In the lab, PbO2 (P42/mnm) at ambient pressure shows a volume of 13.88 Å³/atom (diffraction).
Task: estimate the r2SCAN+SOC result for PbO<sub>2</sub> (plumbic oxide) in C2/m (pressure: 12 GPa).
Answer: cell volume per atom 12 Å3/atom

Q: What does MACE-MPA-0 (machine-learned potential) give for Nb3Al2 in P4/mbm (remark: without LO-TO splitting)?
A: The top zone-centre optical mode is 424 cm⁻¹.

Q: What does r2SCAN give for RuIr<sub>3</sub> in Cmmm?
A: The density of electronic states g(E) within roughly 0.2 eV on either side of the Fermi level is 0.850 states/eV per atom, the Fermi velocity averaged over the Fermi surface is 7.065 10⁵ m/s, the unscreened plasma energy averaged over polarisation directions is 9.965 eV and the ρ × λ (directional average) is 4.018 10⁻¹⁶ Ω m².

Task: estimate the HSE06 result for ordered In<sub>0.25</sub>Al<sub>0.25</sub>Ga<sub>0.5</sub>As in I-4.
Answer: ρ<sub>calc</sub> 4.981 g/cm³, mean nearest-neighbour (NN) spacing 2.483 Å, unit-cell parameter a 5.791 Å, c 11.55 Å, avg. distance from Ga to its 4 NNs 2.468 Å and avg. distance from Al to its 4 NNs 2.472 Å

Q: What does PBEsol give for ordered Ba<sub>0.5</sub>Ca<sub>0.5</sub>Si<sub>2</sub> in C222<sub>1</sub>?
A: The ΔH<sub>f</sub> is -0.4 eV per atom.

Experiment gives HgTe (F-43m) a shear modulus of 14.7 GPa and a Young's modulus of 39.4 GPa (290 K, Hill average from single-crystal stiffnesses).
Task: estimate the r2SCAN result for HgTe (mercury(II) telluride) in P3<sub>2</sub>21.
Answer: G<sub>Hill</sub> 9.83 GPa, E<sub>Hill</sub> 23.86 GPa, elastic stiffness coefficient c<sub>11</sub> 25.26 GPa, elastic stiffness coefficient c<sub>12</sub> 3.13 GPa and elastic stiffness coefficient c<sub>13</sub> 9.22 GPa

Task: estimate the r2SCAN+D3(BJ) result for ordered BiSeI<sub>0.25</sub>Br<sub>0.5</sub>Cl<sub>0.25</sub> in Cm.
Answer: conduction-band effective mass 0.30 m0

Task: estimate the AM05 result for F6NaRh in R-3, no. 148 (-2.4% biaxial strain in the (0001) plane).
Answer: cell volume per atom 14 Å3/atom

Q: What does revTPSS give for Li<sub>5</sub>AgCu<sub>4</sub> in Cmmm (remark: doubtful: it includes the strain energy of another functional's geometry)?
A: The ΔH<sub>f</sub> is 0.0 eV per atom.

Task: estimate the BLYP+SOC result for VZrS<sub>3</sub>Te in P3m1 (at the lattice parameters of HfZrS<sub>3</sub>Te).
Answer: net magnetic moment μ 0.2 μ_B/atom

Task: estimate the PBEsol result for CaC<sub>4</sub>S<sub>4</sub> in I4<sub>1</sub>/amd.
Answer: static dielectric constant 9

Task: estimate the LDA result for RuPt3 in Pm-3m.
Answer: density of electronic states g(E) within roughly 0.2 eV on either side of the Fermi level 1.448 states/eV per atom and Fermi velocity averaged over the Fermi surface 3.481 10⁵ m/s